Simulation summary

According to r2SCAN, Ca2RhPd3Ge4 (P-4m2) has a length of lattice vector a of 4.142 angstrom and a cell parameter along the c axis of 10.71 angstrom.
According to r²SCAN+D3(BJ), Y2CI2 (R-3m, rhombohedral) has a length of lattice vector a of 3.857 angstrom, a cell parameter along the c axis of 31.39 angstrom, a density ρ of 5.464 g cm⁻³, a mean distance to the closest neighbouring atom of 2.788 angstrom and an average distance from C to its 6 nearest neighbors of 2.583 angstrom.
According to r2SCAN, Ni replacing Au (Ni(Au)) in BaMg2Au2 (I4/mmm, tetragonal) (1 in every 10 substituted) has a length of lattice vector a of 4.469 angstrom, a cell parameter along the c axis of 12.45 angstrom, a mean distance between the dopant and its 5 nearest neighbours of 2.716 angstrom and an atomic volume change ΔΩ/Ω_0 of -1.563 %.
According to r2SCAN, Pb substituting for In in InGa4BAs6 (P-4m2) (1 in 4) has a length of lattice vector a of 3.945 angstrom, a cell parameter along the c axis of 17.12 angstrom, a mean distance between the dopant and its 4 nearest neighbours of 2.716 angstrom and an atomic volume change ΔΩ/Ω_0 of 0.986 %.
According to r2SCAN, Ga6AlBAs8 (Pm, monoclinic) has a length of lattice vector a of 6.822 angstrom, a length of lattice vector b of 3.936 angstrom and a cell parameter along the c axis of 13.05 angstrom.
At the r2SCAN level, Mg2Au3Cu (Cmmm) shows a length of lattice vector a of 4.503 angstrom, a length of lattice vector b of 13.52 angstrom, a cell parameter along the c axis of 6.447 angstrom, a density ρ of 11.90 g cm⁻³, a mean distance to the closest neighbouring atom of 2.726 angstrom and a shortest interatomic distance of 2.693 angstrom.
At the r2SCAN level, CuZn3InS5 (P1) shows a length of lattice vector a of 6.321 angstrom, a length of lattice vector b of 6.657 angstrom and a cell parameter along the c axis of 10.17 angstrom.
According to r2SCAN, YRhBC (P4/nmm) has a length of lattice vector a of 3.695 angstrom and a cell parameter along the c axis of 7.753 angstrom.
At the r2SCAN level, Sr2ZnGa3Al4 (P-4m2, tetragonal) shows a length of lattice vector a of 4.368 angstrom and a cell parameter along the c axis of 10.99 angstrom.
At the r2SCAN level, Ru replacing Sn (Ru(Sn)) in kesterite-type CZTS (1 in every 4 substituted) shows a length of lattice vector a of 5.372 angstrom, a cell parameter along the c axis of 10.74 angstrom, a mean distance between the dopant and its 4 nearest neighbours of 2.261 angstrom and an atomic volume change ΔΩ/Ω_0 of -2.295 %.
According to r2SCAN, V substituting for Y in CaY2O4 (Fd-3m) (1 in 16) has a length of lattice vector a of 9.545 angstrom, a mean distance between the dopant and its 6 nearest neighbours of 2.096 angstrom and an atomic volume change ΔΩ/Ω_0 of -1.724 %.
At the r2SCAN level, As substituting for Si in ZrCoSi (P4/nmm) (1 in 8) shows a length of lattice vector a of 3.741 angstrom, a cell parameter along the c axis of 6.403 angstrom, a mean distance between the dopant and its 4 nearest neighbours of 2.401 angstrom and an atomic volume change ΔΩ/Ω_0 of 0.237 %.
At the r2SCAN level, SrLa2O4 (Cmcm, orthorhombic) shows a length of lattice vector a of 3.556 angstrom, a length of lattice vector b of 11.89 angstrom and a cell parameter along the c axis of 11.50 angstrom.
According to r2SCAN, FePtNi (P4mm, tetragonal) has a length of lattice vector a of 2.905 angstrom and a cell parameter along the c axis of 9.044 angstrom.
According to r²SCAN+D3(BJ), MgSb4Te7 (P-3m1, trigonal) has a length of lattice vector a of 4.276 angstrom and a cell parameter along the c axis of 24.03 angstrom.
At the rVV10 level, alpha-arsenic telluride shows a length of lattice vector a of 14.55 angstrom, a length of lattice vector b of 4.136 angstrom, a cell parameter along the c axis of 10.18 angstrom and a β (conventional cell) of 96.54 deg. In the lab, it shows a = 14.4 Å (300 K, on the paper's own axes).
At the r2SCAN level, Mn replacing vanadium (Mn(V)) (site 6 of 6) in MgV2O4 (P3m1, trigonal) (1 in every 12 substituted) shows a length of lattice vector a of 5.931 angstrom, a cell parameter along the c axis of 14.61 angstrom, a mean distance between the dopant and its 4 nearest neighbours of 2.002 angstrom and an atomic volume change ΔΩ/Ω_0 of 0.329 %.
At the HSE06 level, Pb substituting for Sr in Sr2SnO4 (P42/ncm) (1 in 8) shows a length of lattice vector a of 5.787 angstrom, a cell parameter along the c axis of 12.51 angstrom, a mean distance between the dopant and its 7 nearest neighbours of 2.683 angstrom and an atomic volume change ΔΩ/Ω_0 of 0.458 %.
At the PBEsol level, Al replacing Fe (Al(Fe)) in FeIrCo4 (Pmmm, orthorhombic) (1 in every 6 substituted) (remark: not the ground state) shows a length of lattice vector a of 2.555 angstrom, a length of lattice vector b of 3.479 angstrom, a cell parameter along the c axis of 7.546 angstrom, a mean distance between the dopant and its 12 nearest neighbours of 2.517 angstrom and an atomic volume change ΔΩ/Ω_0 of 0.141 %.
According to r2SCAN, ZrPtGa (P-62c, hexagonal) has a length of lattice vector a of 7.154 angstrom and a cell parameter along the c axis of 7.126 angstrom. Experiment gives it a = 7.145, c = 7.063 Å (X-ray diffraction).
According to r2SCAN, Zr3Ni8Al (Cm, monoclinic) has a length of lattice vector a of 8.361 angstrom, a length of lattice vector b of 4.827 angstrom and a cell parameter along the c axis of 8.371 angstrom.
According to HSE06, SrAlNbO5 (C2/c, monoclinic) has a length of lattice vector a of 6.894 angstrom, a length of lattice vector b of 9.112 angstrom, a cell parameter along the c axis of 7.438 angstrom, a density ρ of 4.500 g cm⁻³, a mean distance to the closest neighbouring atom of 1.898 angstrom and a β (conventional cell) of 114.8 deg.
At the r2SCAN level, Ge replacing In (Ge(In)) (site 4 of 4) in In4Au3SnBi (P3m1, trigonal) (1 in every 16 substituted) shows a length of lattice vector a of 4.652 angstrom, a cell parameter along the c axis of 11.88 angstrom, a mean distance between the dopant and its 10 nearest neighbours of 3.182 angstrom and an atomic volume change ΔΩ/Ω_0 of -0.505 %.
At the PBEsol level, Ta replacing vanadium (Ta(V)) in VRu2Si (P4/mmm, tetragonal) (1 in every 8 substituted) shows a length of lattice vector a of 4.165 angstrom, a cell parameter along the c axis of 2.961 angstrom, a mean distance between the dopant and its 8 nearest neighbours of 2.585 angstrom and an atomic volume change ΔΩ/Ω_0 of 1.536 %.